Simulation summary

PtTe2 [Fd-3m] was studied in PBEsol, where its V/N equals 28.5 Å^3/atom. As measured, PtTe2 (P-3m1) has a volume of 24.43 Å³/atom (diffraction). Within PBEsol+D3(BJ), tetragonal Be2BaPAs [I4mm, #107] is found to have a V/N of 17.7 Å^3/atom. SnZrI6 [R-3] was studied in HSE06, where its V/N equals 41.7 Å^3/atom. Within MACE-MPA-0+D3(BJ) (machine-learned potential), tetragonal Rb2VF4 (rubidium vanadium fluoride) [I4/mmm, #139] is found to have a V/N of 17.8 Å^3/atom. Within r²SCAN, YLuV2Se8 [I-4] (+1.5% biaxial strain in the (001) plane) is found to have a V/N of 25.1 Å^3/atom. rhombohedral Y3GaAlN5 (yttrium gallium aluminum nitride) [R3m, #160] was studied in HSE06, where its V/N equals 15.1 Å^3/atom. Within HSE06, tetragonal LaBaS2F [P4/nmm, #129] is found to have a V/N of 26.1 Å^3/atom. Within rVV10, hexagonal H (hydrogen) [P63/mmc, #194] (at 2 GPa) (remark: doubtful: two programs disagree under rVV10) is found to have a V/N of 7.4 Å^3/atom. Within PBEsol, orthorhombic intermetallic TaW2 [Cmcm, #63] is found to have a V/N of 16.2 Å^3/atom. Within rSCAN, hexagonal NaGaGe (sodium gallium germanide) [P63/mmc, #194] is found to have a V/N of 23.7 Å^3/atom. trigonal CsYSe2 (cesium yttrium selenide) [P-3m1, #164] was studied in vdW-DF2, where its V/N equals 35.1 Å^3/atom. Within GFN1-xTB (tight binding), hexagonal Ti6SeO5 [P-62m, #189] (ε_biax = +1% in the (10-10) plane) is found to have a V/N of 11.7 Å^3/atom. monoclinic Sn3TeSeI2 [Cm, #8] was studied in r²SCAN, where its V/N equals 37.1 Å^3/atom. Within PBEsol, Ni2TaPO7 [Cm] (remark: not the ground state) is found to have a V/N of 11.7 Å^3/atom. Within r²SCAN, tetragonal intermetallic HfPd [P4/nmm, #129] is found to have a V/N of 18.2 Å^3/atom. Within HSE12s, tetragonal LaIrP (lanthanum iridium phosphide) [I41md, #109] is found to have a V/N of 20.4 Å^3/atom.